ordered In₀.₅Ga₀.₅B₂N₃ (Cm) was studied in DFT-r2SCAN (remark: doubtful), where its reciprocal of the direction-averaged inverse hole effective mass equals 0.976 mₑ.

Within N12-SX, akimotoite (magnesium metasilicate) (R3̄) is found to have a calculated E_g^dir of 8.815 eV. As measured, MgSiO3 (enstatite, Pbca) has a band gap of 8.8 eV (300 K, normal-incidence specular reflectance).

ScTiO (P4/nmm) was studied in DFT-HSE06, where its calculated band gap equals 0.0 eV.

Ba₂MgCl₆ (P6̄2m) was studied in r²SCAN+D3(BJ), where its calculated E_g^dir equals 4.072 eV.

Bi3SbSe2Te4 (Pm) was studied in PBEsol+D3(BJ), where its formation energy referenced to the R3̄m phases of Sb₂SeTe₂ and Bi₂SeTe₂ equals 1.717 meV per atom.

Within HISS, Cu₂GeS₃ (copper germanium sulfide) (Cmc2₁) is found to have a calculated E_g^dir of 1.995 eV. Experimentally, Cu2GeS3 (Cc) has a band gap of 1.59 eV (exciton photoluminescence).

HfNb₂N (P4/nmm) was studied in DFT-r2SCAN, where its softest optical mode frequency at q = 0 (negative if unstable) equals 70.04 cm^-1.

Within DFT-PBEsol, CsNaOsO4 (I-4) is found to have an elastic stiffness constant C33 of 23.98 GPa, an elastic stiffness constant C44 of 3.55 GPa, a VRH Poisson's ratio of 0.346, a longitudinal wave speed c_L in a polycrystal of 2.334 km s⁻¹, a polycrystalline shear wave velocity of 1.133 km s⁻¹ and a Debye temperature from elastic wave velocities of 133.3 K.